Computed values

## NaAlGeO$_{4}$ (space group P6$_{3}$)
r2SCAN+rVV10 results
formation energy per atom: -2.44 eV per atom

## LaAlSi$_{2}$ (space group P$\bar{3}$m1)
r²SCAN results
formation energy per atom: -0.56 eV per atom

## Cd$_{4}$B$_{6}$O$_{12}$S (space group I$\bar{4}$3m)
r²SCAN results
formation energy per atom: -2.11 eV per atom

## Th$_{3}$IrZn$_{3}$Ga$_{2}$ (space group P$\bar{6}$2m)
r²SCAN results
formation energy per atom: -0.59 eV per atom

## Na$_{2}$S (space group P$\bar{6}$2m)
GGA-PBE results
formation energy per atom: -1.04 eV per atom
lab value: Na2S (Fm-3m): formation enthalpy = -365 kJ/mol (298 K, thermochemical tables)

## K$_{3}$F$_{2}$ (space group P$\bar{3}$m1)
r2SCAN+rVV10 results
formation energy per atom: -2.31 eV per atom

## AlOCl (space group Pmmn)
vdW-DF3-opt2 results
formation energy per atom: -2.58 eV per atom
lab value: formation enthalpy = -794.8 kJ/mol (powder, 298 K, solution calorimetry)

## Si$_{2}$H$_{2}$BrCl (space group Pm)
optB86b-vdW results
formation energy per atom: -0.40 eV per atom

## NaTaO$_{2}$ (space group P$\bar{6}$m2)
r2SCAN+rVV10 results
formation energy per atom: -2.48 eV per atom

## Cs2CaSnO4 (space group P2/c)
r²SCAN results
formation energy per atom: -2.00 eV per atom

## RbKBr$_{2}$ (space group Fm$\bar{3}$m)
r2SCAN+rVV10 results
formation energy per atom: -1.96 eV per atom

## LaCoBe2 (space group Cmmm)
r2SCAN+rVV10 results
formation energy per atom: 0.19 eV per atom